With DFT-LDA, we obtain for Zr2GeSiO8 (P-4m2) a volume of 24 Å³/atom.

Calculations on Hg4S3Se (P3m1) with r²SCAN yield a volume of 27 Å³/atom.

With GGA-PBE, we obtain for VW4N5 (P-6m2, no. 187) (under biaxial strain of -1.5% in the (0001) plane) a volume of 10 Å³/atom.

Calculations on Ba2InNbO6 (P4/mmm) (at 6 GPa) with PET-OMat-S (machine-learned potential) yield a volume of 14 Å³/atom.

When SrCd2Sb2 (P-3m1) is measured, the volume is 30.04 Å³/atom (diffraction). Calculations on SrCd2Sb2 (P-3m1, no. 164) with GGA-PBE yield a volume of 32 Å³/atom.

With GFN1-xTB (tight binding), we obtain for W2MoS6 (P3m1, no. 156) (under biaxial strain of +1.5% in the (0001) plane) (remark: doubtful: it relaxed to a cell whose proportions differ from the given one's by over 8%) a volume of 17 Å³/atom.

With PET-OMAD-S (machine-learned potential), we obtain for RbNaCO3 (P3m1) (-0.5% uniaxial strain along [0001]) a volume of 16 Å³/atom.

Calculations on anti-K2NiF4-type Sr4Sb2O with GGA-PBEsol yield a volume of 30 Å³/atom.

Calculations on ordered Sn0.125Si0.875 (P-43m, no. 215) with GFN1-xTB (tight binding) yield a volume of 23 Å³/atom.

Calculations on AlB2N3 (P63/mmc, no. 194) with SevenNet-l3i5+D3(BJ) (machine-learned potential) yield a volume of 11 Å³/atom.

Calculations on MgBe2P2 (P-3m1, no. 164) (-1.6% uniaxial strain parallel to [11-20]) with CHGNet 0.3.0+D3(BJ) (machine-learned potential) yield a volume of 14 Å³/atom.

Calculations on Zr2TiN3 (P2/m) with PET-MAD-S 1.6 (machine-learned potential) yield a volume of 11 Å³/atom.

Calculations on Ga2AlP3 (P3m1, no. 156) with r²SCAN+D3(BJ) yield a volume of 20 Å³/atom.

With MACE-MPA-0+D3(BJ) (machine-learned potential), we obtain for ZrSSe (P3m1, no. 156) a volume of 23 Å³/atom.

Calculations on FeCo3 (Cmmm, no. 65) (under biaxial strain of -1.2% in the (001) plane) with MEAM (force field) yield a volume of 11 Å³/atom.

With GGA-PBE, we obtain for BaSnO2Se (P4/mmm, no. 123) a volume of 20 Å³/atom.

Calculations on RuAl2 (I4/mmm, no. 139) (under an applied pressure of 4 GPa) with GGA-PBE yield a volume of 14 Å³/atom.

In experiments on SrI2 (Pnma), the volume is 42.38 Å³/atom (diffraction). Calculations on SrI2 (Pnma, no. 62) with GGA-PBE yield a volume of 45 Å³/atom.

With PBE+D3(BJ), we obtain for ordered Mg0.25Cd0.25Zn0.5Te (Cm, no. 8) a volume of 31 Å³/atom.

With GGA-PBEsol, we obtain for RuPd2NiSi4 (Pm, no. 6) (-2.4% uniaxial strain parallel to [100]) a volume of 13 Å³/atom.

Calculations on Ca2ZrSnO6 (P4/mmm) with GGA-PBEsol yield a volume of 13 Å³/atom.

Calculations on SrCaRu2O6 (I-42m) with MACE-MPA-0 (machine-learned potential) yield a volume of 12 Å³/atom.

Calculations on tetragonal Cu2CdGeSe4 (under biaxial strain of -2.4% in the (001) plane) with PET-OMAD-S (machine-learned potential) yield a volume of 22 Å³/atom.

Calculations on LiAsCr4O8 (Imm2) with SevenNet-0 (machine-learned potential) (remark: doubtful) yield a volume of 11 Å³/atom.